Simulation summary

When Ca3Ru (No. 164) is calculated with r2SCAN meta-GGA, the net magnetization is 0.00 μB per atom.

We ran r2SCAN+rVV10 on Sn2SiTe6 (No. 1) and found that its cell volume per atom is 32.1 Å³ per atom.

When AlF (P4/nmm) is calculated with r2SCAN meta-GGA, the net magnetization is 0.00 μB per atom.

When SnIrTeSe6 (P-3m1) is calculated with r2SCAN+rVV10, the cell volume per atom is 24.8 Å³ per atom.

We ran r2SCAN with spin-orbit coupling in second variation on WFe2B4 (No. 71) and found that its orbital magnetic moment of the most magnetic atom (r2SCAN) is 0.031 Bohr magnetons.

When Tl4TiO4 (No. 2) is calculated with r2SCAN meta-GGA, the net magnetization is 0.00 μB per atom.

When Y3MoN5 (No. 186) is calculated with r2SCAN meta-GGA, the calculated smallest valence-to-conduction band separation at the same k-point is 1.13 eV.

We ran HSE06 hybrid DFT on MgVSiO4 (No. 74) and found that its calculated band-gap energy is 3.93 eV.

When Mg3SbN (P-3m1) is calculated with HSE06 hybrid DFT, the calculated smallest valence-to-conduction band separation at the same k-point is 1.37 eV and the calculated E_g^SOC is 1.04 eV. Experiment gives Mg3SbN (Pm-3m) a smallest direct gap of 1.3 eV (film, 295 K, optical absorption onset).

When Sr2LuYAl2Ti2O12 (No. 1) is calculated with HSE06 hybrid DFT, the calculated smallest valence-to-conduction band separation at the same k-point is 4.95 eV and the calculated E_g^SOC is 4.91 eV.

We ran r2SCAN meta-GGA on Ba3Bi2O7 (No. 139) and found that its shear modulus μ is 52 GPa and its modulus of elasticity is 133 GPa.

We ran r2SCAN meta-GGA on SiTe2 (I-42d) and found that its shear modulus μ is 11 GPa and its modulus of elasticity is 28 GPa.